Within hybrid DFT (HSE06), LiZnSn (No. 216) is found to have a formation energy of 0.02 eV per atom.

Within HSEsol, MnFe$_{2}$Ni (No. 123) (under 2.5 GPa) is found to have a density of states N(E) averaged over approximately E$_{F}$ ± 0.2 eV of 0.364 states/eV per atom, a spin polarisation near the Fermi level of -47.19 % and a largest local spin magnetic moment μ$_{spin}$ of 3.913 μB.

Within WC, MnFe$_{2}$Al$_{3}$ (No. 123) is found to have a total magnetic moment per atom of 0.52 μB/atom.

CsMg$_{4}$SbBi$_{2}$ (No. 123) was studied in DFT-PBEsol, where its elastic stiffness coefficient c$_{13}$ equals 11.30 GPa, its elastic stiffness coefficient c$_{33}$ equals 30.83 GPa, its elastic stiffness coefficient c$_{44}$ equals 11.68 GPa, its ν$_{H}$ equals 0.229, its isotropic aggregate V$_{P}$ equals 2.927 km s⁻¹ and its polycrystalline transverse sound velocity equals 1.734 km s⁻¹.

Measurements on Ga2S3 (Cc) find a volume of 21.34 Å³/atom (294 K, diffraction). Within r²SCAN+D4, Ga$_{2}$S$_{3}$ (No. 8) is found to have an average volume per atom of 23.5 A^3/atom.

In experiments on YIr2 (Fd-3m), the volume is 17.58 Å³/atom (diffraction). Within rMS-RPBEl, C15 YIr2 (Fd-3m) is found to have an average volume per atom of 17.7 A^3/atom.

Within r²SCAN+rVV10, MgCdSn$_{2}$Bi$_{4}$ (No. 82) is found to have a density of states N(E) averaged over approximately E$_{F}$ ± 0.2 eV of 0.030 states/eV per atom.

Within OFR2, BaLaAgS$_{3}$ (No. 63) (uniaxial strain ∥ [001]: -1.5%) is found to have a calculated lowest direct band-gap energy E$_{dir}$ of 2.217 eV.

Sr2PtTeO6 (C2/m) was studied in DFT (LDA), where its calculated energy gap equals 1.39 eV.

Within DFT (LDA), Rb$_{2}$LaYTe$_{4}$ (No. 10) (remark: doubtful) is found to have an electron band mass of 0.45 m_0.

Zr$_{2}$N$_{2}$O (No. 139) was studied in DFT (r2SCAN) (remark: doubtful: two programs disagree under PBEsol), where its average volume per atom equals 17.8 A^3/atom.

potassium hexafluorobismuthate (#149) was studied in DFT (r2SCAN) (remark: doubtful: it relaxed to a cell whose proportions differ from the given one's by over 8%), where its wavenumber of the lowest-lying optical phonon at the Brillouin zone centre (negative if imaginary) equals 36.08 1/cm.